DFT results

ZrPtSi (Pnma) / GGA-PBE / volume: 16.6 Å³/atom [expt.: volume 16.17 Å³/atom (295 K, diffraction)]
ScSCl (P6_3mc) / GGA-PBE / volume: 27.2 Å³/atom
Ba9Cr8Si4O30 (R32) / r2SCAN+U / volume: 15.6 Å³/atom
BaGdCuTe3 (Cmcm) / GGA-PBE / volume: 32.1 Å³/atom
Eu2CoO4 (I4/mmm) / r2SCAN+rVV10 / volume: 11.9 Å³/atom
SbICl8 (Cm) / r2SCAN+D4 / volume: 31.5 Å³/atom [expt.: SbICl8 (P41): volume 29.48 Å³/atom (diffraction)]
La3RuI3 (P2_1/m) / r2SCAN+rVV10 / volume: 36.4 Å³/atom [expt.: volume 36.19 Å³/atom (293 K, diffraction)]
NiV2Se4 (C2/m) / r²SCAN / volume: 18.8 Å³/atom [expt.: volume 17.41 Å³/atom (diffraction)]
BiAlO3 (Cm) / r2SCAN+rVV10 / volume: 11.7 Å³/atom
KFeF3 (I4/mcm) / r²SCAN / volume: 13.8 Å³/atom [expt.: KFeF3 (Pm-3m): volume 13.98 Å³/atom (diffraction)]
Mn2WBr7 (C2/m) / r2SCAN+U+rVV10 / volume: 28.6 Å³/atom
Be3MnO4 (P2_1) / r2SCAN+U / volume: 8.2 Å³/atom
Nb2CBi2 (R-3m) / r2SCAN+rVV10 / volume: 20.8 Å³/atom
Rb2KAlF6 (I-4) / HSE / volume: 17.3 Å³/atom
AlPO4 (Imm2) / GGA-PBE / volume: 20.3 Å³/atom [expt.: AlPO4 (P3221): volume 12.88 Å³/atom (298 K, diffraction)]
Li2ZnO2 (Fdd2) / r²SCAN / volume: 9.7 Å³/atom
K3CoF6 (C2/c) / r2SCAN+U / volume: 15.4 Å³/atom
Ba2BiScO6 (Fm-3m) / GGA-PBE / volume: 15.1 Å³/atom
Ta5Si2B (Ima2) / GGA-PBE / volume: 15.1 Å³/atom
CsTl2LaO5 (P4/mmm) / r²SCAN / volume: 17.4 Å³/atom
V7O15 (Cm) / r2SCAN+U / volume: 13.7 Å³/atom
Cs2Al2O(AsO4)2 (P-1) / HSE / volume: 18.2 Å³/atom [expt.: volume 17.66 Å³/atom (295 K, diffraction)]
BaTiS3 (R-3m) / r²SCAN / volume: 23.1 Å³/atom [expt.: BaTiS3 (P63/mmc): volume 22.92 Å³/atom (diffraction)]
CuGeSiO5 (Imm2) / r2SCAN+rVV10 / volume: 14.2 Å³/atom
K2Na2PdSe3 (Cmcm) / r2SCAN+rVV10 / volume: 27.4 Å³/atom
Li2TcBr6 (P312) / r2SCAN+rVV10 / volume: 24.9 Å³/atom
K2LiFeH6 (Fm-3m) / r²SCAN / volume: 11.4 Å³/atom
grimaldiite (CrO2H) (R-3m) / r2SCAN+rVV10 / volume: 8.4 Å³/atom [expt.: CrO2H (Pmn21): volume 7.70 Å³/atom (diffraction)]
CsZnSb (P6_3/mmc) / r²SCAN / volume: 36.6 Å³/atom
NaCuSe (P6_3/mmc) / HSE06+D3 / volume: 18.2 Å³/atom [expt.: NaCuSe (P4/nmm): volume 19.11 Å³/atom (diffraction)]
SrCaAg2P2 (P63/mmc) / HSE / volume: 22.3 Å³/atom
RbCoO2 (R-3m) / GGA-PBE / volume: 12.3 Å³/atom